Within PBEsol, hexagonal close-packed nickel is found to have an atomic volume of 10.4 A^3/atom. When Ni (Fm-3m) is measured, the volume is 10.94 Å³/atom (293 K, diffraction).
Within r2SCAN+D3(BJ), As1 In1 S3 (space group C2/m) is found to have an atomic volume of 22.5 A^3/atom.
Ru3 V1 (space group Pm-3m) was studied in r2SCAN, where its atomic volume equals 13.4 A^3/atom.
Within rMS-RPBEl, Al4 As4 Ga1 P1 (space group Imm2) is found to have an atomic volume of 22.9 A^3/atom.
Within BEEF-vdW, Ag1 Lu2 Pd1 (space group P4/mmm) is found to have an atomic volume of 22.0 A^3/atom.
Ti4Ga3Si5 (space group Cm) was studied in r2SCAN, where its atomic volume equals 14.8 A^3/atom.
Within HISS, Ca4 N4 S1 Se1 (space group C2) is found to have an atomic volume of 18.8 A^3/atom.
Cs1 Ir1 S2 (space group R-3m) was studied in TPSS, where its atomic volume equals 26.3 A^3/atom.
Br5 Cs2 Rb2 Tl1 (space group C2) was studied in LDA, where its atomic volume equals 39.4 A^3/atom.
Within PBEsol+D3(BJ), Cs3 F1 H2 (space group Immm) (-0.75% biaxial strain in the (001) plane) is found to have an atomic volume of 26.8 A^3/atom.
Cd1 In1 Ir4 Si2 Sr4 (space group I4mm) was studied in HSE06, where its atomic volume equals 24.5 A^3/atom.
Within HSE06, Ir1 Mo1 Nb1 Ti1 (space group F-43m) is found to have an atomic volume of 15.5 A^3/atom.
Within SOGGA11, Bi1 Ge1 In1 (space group Cm) is found to have an atomic volume of 25.6 A^3/atom.
pyroxene-type BiGaO3 (-1.2% uniaxial strain along [001]) was studied in PBEsol, where its atomic volume equals 13.7 A^3/atom.
Li1 Os1 Pb1 V1 (space group F-43m) was studied in SCAN, where its atomic volume equals 15.1 A^3/atom.
Within HSE06, MoWB (space group Cmcm) is found to have an atomic volume of 12.1 A^3/atom.
Within CHGNet 0.3.0 (machine-learned potential), Cu1 F6 Sn1 (space group P-1) (-3% uniaxial strain along [010]) is found to have an atomic volume of 13.9 A^3/atom. Experimentally, unstrained Cu1 F6 Sn1 (P-1) has a volume of 13.44 Å³/atom (diffraction).
Cd2 Mg1 S6 Zn3 (space group Cm) was studied in HSE06, where its atomic volume equals 22.2 A^3/atom.
La3 O1 Sn1 (space group Imm2) was studied in r2SCAN, where its atomic volume equals 28.3 A^3/atom.
Within PET-OMAD-S (machine-learned potential), Li2TlI3 (space group P-4m2) (at 4 GPa) is found to have an atomic volume of 28.0 A^3/atom.
As1 Ca2 Cu2 Sb1 (space group P-6m2) (-2.4% biaxial strain in the (10-10) plane) was studied in r2SCAN, where its atomic volume equals 20.9 A^3/atom.
Within LDA, tin diselenide (space group I4/mmm) is found to have an atomic volume of 23.6 A^3/atom. Experimentally, SnSe2 (P-3m1) has a volume of 25.73 Å³/atom (diffraction).
CsGeSbI6 (space group P312) was studied in LAK, where its atomic volume equals 50.8 A^3/atom.
Within PBEsol, Mg3 S3 Te1 Zn1 (space group Pm) is found to have an atomic volume of 23.9 A^3/atom.